- Li3VTe4 [P-43m]: DFT-LDA cell volume per atom 31.1 Å^3/atom
- InPbO3 [P-31m]: MACE-MPA-0 (machine-learned potential) cell volume per atom 19.3 Å^3/atom
- Br1 I2 Sc1 [C2/m]: PET-OMAD-S+D3(BJ) (machine-learned potential) cell volume per atom 31.6 Å^3/atom
- Ge2 La2 Te1 [R-3m]: r2SCAN+SOC cell volume per atom 28.3 Å^3/atom
- Au3AsTe4 [I-42m]: HSE12s cell volume per atom 30.5 Å^3/atom
- Ga3AlPAs3 [Amm2], +0.75% biaxial strain in the (001) plane: PET-OMAD-S+D3(BJ) (machine-learned potential) cell volume per atom 21.6 Å^3/atom
- N3 Ti1 W2 [R32]: OFR2 cell volume per atom 9.9 Å^3/atom
- zinc-blende magnesium telluride: PET-OMat-S (machine-learned potential) cell volume per atom 34.5 Å^3/atom; vs observed: MgTe (P63mc): volume = 32.42 Å³/atom (diffraction)
- WV2 [Fd-3m]: r2SCAN+rVV10 cell volume per atom 13.9 Å^3/atom
- ordered In₀.₅Ga₀.₅As₀.₇₅Sb₀.₂₅ [P3m1], 1 GPa: SevenNet-0 (machine-learned potential) cell volume per atom 27.7 Å^3/atom
- ordered Mg₀.₅Hg₀.₅S [R-3m], ε_biax = -0.5% in the (0001) plane: DFT-LDA cell volume per atom 22.7 Å^3/atom
- Mn1 Sn1 Te4 Tl2 [I-42m]: MACE-MPA-0 (machine-learned potential) cell volume per atom 34.3 Å^3/atom; vs observed: volume = 31.72 Å³/atom (175 K, diffraction)
- La2 Sc1 Y1 [I-4m2]: HISS cell volume per atom 34.8 Å^3/atom
- Ge2 Ni3 Ru3 Si1 [P-62m]: MACE-MPA-0 (machine-learned potential) cell volume per atom 12.7 Å^3/atom
- Al1 Cu1 [Pm-3m], ε_biax = +0.8% in the (001) plane: BEEF-vdW (remark: doubtful: the k-mesh, or the interpolation on it, may be too coarse) cell volume per atom 13.3 Å^3/atom; vs observed: unstrained Al1 Cu1 (C2/m): volume = 14.03 Å³/atom (diffraction)
- pyrite-type magnesium fluoride, 4 GPa: DFT-LDA cell volume per atom 9.3 Å^3/atom; vs observed: MgF2 (P42/mnm) at ambient pressure: volume = 10.87 Å³/atom (diffraction)
- Al1 Ta4 [I4/m]: optB88-vdW cell volume per atom 17.9 Å^3/atom
- PbMnF6 [R-3m]: DFT (r2SCAN) cell volume per atom 12.7 Å^3/atom
- Al2 In1 O6 Y1 [R-3]: DFT (PBEsol) cell volume per atom 12.1 Å^3/atom
- Lu1 Mo5 [P4/mmm], uniaxial strain ∥ [100]: +0.5%: DFT (r2SCAN) cell volume per atom 17.0 Å^3/atom
- Ba2 F2 O1 Se2 Zn2 [I4/mmm]: optB88-vdW cell volume per atom 19.4 Å^3/atom
- Al2 Si1 [P-3m1]: HSE06+D3(BJ) cell volume per atom 17.7 Å^3/atom
- inverse perovskite La₃InO: DFT (PBEsol) cell volume per atom 25.2 Å^3/atom
- InGaV2O8 [C2/m]: DFT (r2SCAN) cell volume per atom 12.5 Å^3/atom
- half-Heusler TiPtGe [F-43m], at 5 GPa: DFT (r2SCAN) cell volume per atom 17.1 Å^3/atom
- MnCo2Ge [Fm-3m], at 5 GPa: HISS (remark: doubtful) cell volume per atom 12.9 Å^3/atom
- CsNaLiTaS4 [I-4], at 3 GPa: rev-vdW-DF2 cell volume per atom 25.3 Å^3/atom
- C1 Mo2 N2 Ti1 [P3m1]: BEEF-vdW cell volume per atom 10.2 Å^3/atom
- O2 Sc2 Se1 [P-3m1]: DFT (r2SCAN) cell volume per atom 14.3 Å^3/atom
- Au2 In1 Mg3 [P4/mmm]: DFT (PBEsol) cell volume per atom 18.9 Å^3/atom
- CdZnSe2 [P-4m2]: Stillinger-Weber (force field) cell volume per atom 25.1 Å^3/atom
- Br6 Ca1 La1 Na1 [P3]: DFT (r2SCAN) cell volume per atom 28.3 Å^3/atom